Computed values

We ran DFT (PBE) on NiAu2O4 (I41/a) (+1% biaxial strain in the (001) plane) and found that its lattice constant a is 5.606 Å, its lattice constant c is 11.03 Å, its density is 9.896 g/cm³, its mean distance to the nearest neighbour is 1.941 Å, its shortest distance from O to its first shell of neighbours is 1.890 Å and its longest distance from O to its first shell of neighbours is 2.081 Å.
We ran rev-vdW-DF2 on GeSiCSn (P3m1) and found that its lattice constant a is 3.352 Å, its lattice constant c is 15.18 Å, its density is 5.204 g/cm³, its mean distance to the nearest neighbour is 2.177 Å, its shortest distance from C to its first shell of neighbours is 1.899 Å and its longest distance from C to its first shell of neighbours is 2.107 Å.
We ran r2SCAN meta-GGA on SnSi3C2Ge2 (Pmm2) and found that its lattice constant a is 3.394 Å, its lattice constant b is 3.652 Å, its lattice constant c is 10.64 Å, its density is 4.689 g/cm³, its mean distance to the nearest neighbour is 2.122 Å and its shortest distance from Si to its first shell of neighbours is 1.952 Å.
Measurements on unstrained Sr2CrReO6 (Fm-3m) find a = 7.815 Å (powder, X-ray diffraction). We ran DFT (PBE) on strontium chromium rhenium oxide (Fm-3m) (+1.5% biaxial strain in the (111) plane) (remark: doubtful) and found that its lattice constant a is 7.919 Å, its density is 6.818 g/cm³, its mean distance to the nearest neighbour is 2.138 Å, its shortest distance from O to its first shell of neighbours is 1.979 Å, its longest distance from O to its first shell of neighbours is 1.980 Å and its strain normal to the (111) plane is -1.181 %.
When HfZrNb2Se8 (Pmm2) (at 7.5 GPa) is calculated with DFT (PBEsol), the lattice constant a is 3.407 Å, the lattice constant b is 5.114 Å, the lattice constant c is 13.95 Å, the density is 7.431 g/cm³, the mean distance to the nearest neighbour is 2.543 Å and the mean distance from the Nb site to its 6 nearest neighbours is 2.572 Å.
When Ge5SiN8 (I-4) (+2% biaxial strain in the (001) plane) is calculated with r2SCAN meta-GGA, the lattice constant a is 6.901 Å, the lattice constant c is 6.566 Å, the density is 5.346 g/cm³, the mean distance to the nearest neighbour is 1.812 Å, the shortest distance from N to its first shell of neighbours is 1.760 Å and the longest distance from N to its first shell of neighbours is 1.878 Å.
When InGa2AlO6 (R3) (-0.5% biaxial strain in the (0001) plane) is calculated with DFT (PBE), the lattice constant a is 5.107 Å, the lattice constant c is 13.87 Å, the density is 5.999 g/cm³, the mean distance to the nearest neighbour is 1.950 Å, the shortest distance from Al to its first shell of neighbours is 1.927 Å and the longest distance from Al to its first shell of neighbours is 1.959 Å.
When Au2AgIn (Pmm2) is calculated with DFT (PBEsol), the lattice constant a is 3.272 Å, the lattice constant b is 4.609 Å, the lattice constant c is 4.758 Å, the density is 14.27 g/cm³ and the mean distance to the nearest neighbour is 2.875 Å.